Simulation summary

When Ti3Cu3S8 (space group No. 166) is calculated with N12, the volume is 17 A^3/atom. We ran PET-OMat-S (machine-learned potential) on HfZr3Sb2P2 (space group No. 156) and found that its volume is 21 A^3/atom. We ran DFT-HSE06 on CsBeBr3 (space group No. 36) and found that its volume is 36 A^3/atom. We ran SevenNet-l3i5 (machine-learned potential) on AuBi (space group No. 225) and found that its volume is 27 A^3/atom. When RuCoCu2Al5 (space group No. 44) is calculated with PET-OMat-S (machine-learned potential), the volume is 16 A^3/atom. We ran PET-OMat-S (machine-learned potential) on Pt2Al (space group No. 62) and found that its volume is 15 A^3/atom. When Ga5BAs6 (space group No. 6) is calculated with DFT-PBEsol, the volume is 21 A^3/atom. We ran MACE-MPA-0 (machine-learned potential) on Cu4Cd2HfSnS8 (space group Amm2) and found that its volume is 22 A^3/atom. When ZnAl (space group No. 129) is calculated with DFT-r2SCAN, the volume is 15 A^3/atom. When Cu3Al2Te6 (space group R3) is calculated with PET-OMat-S (machine-learned potential), the volume is 28 A^3/atom. We ran DFT-PBEsol on AuBiOS (space group No. 67) and found that its volume is 18 A^3/atom. When CdTe (cadmium(II) telluride) (space group No. 61) is calculated with r2SCAN+rVV10, the volume is 35 A^3/atom. Measurements on CdTe (F-43m) find a volume of 34.01 Å³/atom (diffraction). We ran DFT-PBEsol on Sr2Ir2GaGe (space group No. 99) and found that its volume is 23 A^3/atom. We ran MACE-MPA-0 (machine-learned potential) on ZrTiNb2Ge2 (space group No. 42) and found that its volume is 18 A^3/atom. When Nb8Ni3Pt (space group I4mm) is calculated with DFT-r2SCAN, the volume is 16 A^3/atom. We ran DFT (LDA) on CsRbNb2N4 (space group F-43m) and found that its volume is 21 A^3/atom. We ran SevenNet-0 (machine-learned potential) on Pb2Sn4CdHgTe8 (space group No. 69) and found that its volume is 33 A^3/atom. When W2Nb2V3CrC6 (space group No. 6) is calculated with DFT-PBEsol, the volume is 10 A^3/atom. When InGaAl6P4As4 (space group No. 44) is calculated with MS-PBEl, the volume is 23 A^3/atom. We ran Stillinger-Weber (force field) on Cd5S3Te2 (space group No. 44) and found that its volume is 28 A^3/atom. We ran SOGGA on Pd4Pt4Si (space group Cm) and found that its volume is 14 A^3/atom. We ran MACE-MPA-0 (machine-learned potential) on La2ScTe2S2 (space group I4/mmm) and found that its volume is 27 A^3/atom. We ran DFT-r2SCAN on Ba2BiNbO6 (space group C2/m) and found that its volume is 16 A^3/atom. When CsLi3Ta4S12 (space group No. 204) is calculated with DFT-PBEsol, the volume is 19 A^3/atom.